{"formula": "Hf3ZrO8", "sg": "Pmm2", "case": "neutral hydrogen interstitial, 24-atom simulation cell, with respect to the elemental phases", "xc": "r²SCAN", "remark": "doubtful: it includes the strain energy of another functional's geometry", "defect formation energy [eV]": 3.29}
{"formula": "(11-20)-oriented 6R-calcium digermanide surface", "case": "thickness t = 8.0 Å", "xc": "LAK", "work function [eV]": 3.72}
{"formula": "Zn4S3Se", "sg": "Pm", "case": "gallium replacing zinc (site 3 of 4), 25% Ga doping", "xc": "RPBE", "calculated largest gap near E_F [eV]": 0.815, "calculated gap between the highest occupied and lowest unoccupied levels [eV]": 0.000}
{"formula": "TaNbC", "sg": "P3m1", "xc": "PET-OMat-S (machine-learned potential)", "elastic stiffness c44 [GPa]": 77.24, "Poisson's ratio (Hill)": 0.301}
{"formula": "(0 0 1)-oriented Nb4AlTe8 surface", "sg": "F-43m", "case": "thickness t = 11.2 Å", "xc": "GGA-PBE", "mean NN distance [angstrom]": 2.701, "extent of the slab's atomic coordinates along the surface normal [angstrom]": 8.819, "closest atom–atom distance [angstrom]": 2.649}
{"formula": "Pt2SSe3", "sg": "P3m1", "xc": "PBE+D3(BJ)", "average volume per atom [Å³/atom]": 19.0}
{"formula": "MoGeC2", "sg": "P3m1", "xc": "GGA-PBE", "D(E) averaged from about 0.2 eV below to about 0.2 eV above E_F [states/eV per atom]": 0.425}
{"formula": "(11-20)-oriented SiGe surface", "sg": "P3m1", "case": "7.9-Å-thick slab passivated with hydrogen", "xc": "DFT-LDA", "remark": "doubtful: it includes the strain energy of another functional's geometry", "excess energy per unit surface area vs. the bulk and free H2 molecules [J/m^2]": 0.174}
{"formula": "Pb2SeTe", "sg": "P-1", "case": "(001) surface, 14.5 Å film", "xc": "r²SCAN", "specific surface energy [J/m^2]": 0.32}
{"formula": "B2 AuMg", "sg": "Pm-3m", "case": "neutral Mg-on-Au antisite, 32-atom cell", "xc": "GGA-PBEsol", "mean outward displacement of first-shell atoms from the defect site [angstrom]": 0.107, "maximum change in position of a host atom [angstrom]": 0.136}
{"formula": "(0 0 1)-oriented MgAl surface", "sg": "Fd-3m", "case": "thickness t = 4.2 Å", "xc": "DFT-LDA", "work function [eV]": 3.81}
{"formula": "(11-20)-oriented NiAs-type chromium antimonide surface", "case": "thickness t = 8.0 Å", "xc": "DFT-LDA", "D(E) averaged from about 0.4 eV below to about 0.4 eV above E_F [states/eV per atom]": 0.627, "spin polarization around the Fermi energy [%]": 42.40, "maximum local spin moment [μB]": 3.749}
{"formula": "M'-yttrium tantalate", "case": "neutral missing tantalum atom, 24-site supercell", "xc": "DFT-LDA", "net μ_spin per cell [μB]": 5, "maximum local spin moment [μB]": 1.087}
{"formula": "(0 1 0)-oriented W4Mo surface", "sg": "Fmmm", "case": "thickness t = 6.7 Å", "xc": "r²SCAN", "remark": "doubtful: it includes the strain energy of another functional's geometry", "specific surface energy [J/m^2]": 3.56}
{"formula": "gallium nitride (GaN)", "case": "(10-10)-oriented slab, ≈14 Å thick, Ga → Al substitution at the outermost Ga sites", "xc": "r²SCAN", "conduction band minimum below the vacuum level [eV]": 3.43}
{"formula": "niningerite (magnesium sulfide)", "case": "neutral magnesium interstitial, 54-site supercell", "xc": "PBE+D3", "maximum local spin moment [μB]": 0.000}
{"formula": "SnSiO4", "sg": "Cmmm", "case": "(010) surface, 6.5 Å film", "xc": "PBE+D3(BJ)", "valence band maximum below the vacuum level [eV]": 7.38}
{"formula": "HgIn", "sg": "R-3m", "case": "Zn substituting for In, 25% Zn", "xc": "GGA-PBE", "unit-cell edge length a [angstrom]": 3.692, "c [angstrom]": 13.25, "mean dopant–neighbour distance over the 6 closest atoms [angstrom]": 3.070, "relative variation of the volume per atom [%]": -4.625}
{"formula": "ScGaO3", "sg": "R3c", "xc": "GGA-PBEsol", "average volume per atom [Å³/atom]": 10.6}
{"formula": "Sc2BiAlO6", "sg": "R3", "xc": "GGA-PBE", "effective mass of electrons [m0]": 0.90}
{"formula": "SnGeTiSiO8", "sg": "Imm2", "case": "P substituting for O (next to 1 Ge, 1 Si and 1 Ti), 1 in 24", "xc": "GGA-PBEsol", "unit-cell edge length a [angstrom]": 6.335, "cell length b [angstrom]": 6.570, "c [angstrom]": 5.996, "mean dopant–neighbour distance over the 3 closest atoms [angstrom]": 2.277, "relative variation of the volume per atom [%]": 4.745}
{"formula": "(1 1 0)-oriented H4NBr phase IV surface", "case": "thickness t = 5.6 Å", "xc": "r²SCAN", "specific surface energy [J/m^2]": 0.20}
{"formula": "ScTaB4", "sg": "Pmmm", "case": "hafnium replacing scandium, 1 in every 4 substituted", "xc": "RPBE", "D(E) averaged from about 0.4 eV below to about 0.4 eV above E_F [states/eV per atom]": 0.145}
{"formula": "(1 1 0)-oriented zinc blende aluminum nitride surface", "case": "thickness t = 18.6 Å", "xc": "HSE", "conduction band minimum below the vacuum level [eV]": 2.33, "measured": "AlN (wurtzite, P63mc): electron affinity 1.9 eV (298 K)"}
{"formula": "SnGe4", "sg": "Imm2", "xc": "PBE+D3(BJ)", "D(E) averaged from about 0.4 eV below to about 0.4 eV above E_F [states/eV per atom]": 0.065}
{"formula": "AlCu", "sg": "P21/m", "case": "neutral Al vacancy (10-fold site), 32-atom cell", "xc": "GGA-PBEsol", "mean outward displacement of first-shell atoms from the defect site [angstrom]": -0.064, "maximum change in position of a host atom [angstrom]": 0.258}
{"formula": "Sc4MgZnS8", "sg": "F-43m", "case": "neutral zinc on the scandium site, 28-atom simulation cell, with respect to the elemental phases", "xc": "DFT-LDA", "remark": "doubtful: it includes the strain energy of another functional's geometry", "defect formation energy [eV]": 5.19}
{"formula": "boron nitride (BN)", "sg": "F-43m", "case": "(1 1 0) surface, thickness t = 5.1 Å", "xc": "DFT-LDA", "calculated band gap E_g [eV]": 2.39, "measured": "bulk BN (cubic, F-43m): band gap 6.0 eV"}
{"formula": "calcium stannate (CaSnO3)", "sg": "R-3", "xc": "GGA-PBE", "Voigt–Reuss–Hill shear modulus [GPa]": 55.06, "aggregate Young's modulus Y (VRH) [GPa]": 143.4, "elastic stiffness c11 [GPa]": 224.9, "elastic stiffness c12 [GPa]": 109.8, "elastic stiffness c13 [GPa]": 69.34, "elastic stiffness c33 [GPa]": 165.2, "measured": "CaSnO3 (Pnma): shear modulus 88 GPa (powder, ultrasonic interferometry)"}
{"formula": "antifluorite Mg2Sn", "sg": "Fm-3m", "case": "(111) surface, 3.9 Å film", "xc": "optB88-vdW", "conduction band minimum below the vacuum level [eV]": 3.18}
{"formula": "MgZn2O3", "case": "(010)-oriented slab, ~15 Å slab cut parallel to {110} of the cubic parent structure, with Cd occupying the outermost Zn sites", "xc": "GGA-PBE", "valence band maximum below the vacuum level [eV]": 5.32}
{"formula": "Si2CGe", "sg": "P3m1", "case": "bismuth replacing germanium, 1 in every 9 substituted", "xc": "GGA-PBE", "remark": "doubtful", "substitution energy [eV]": 2.62}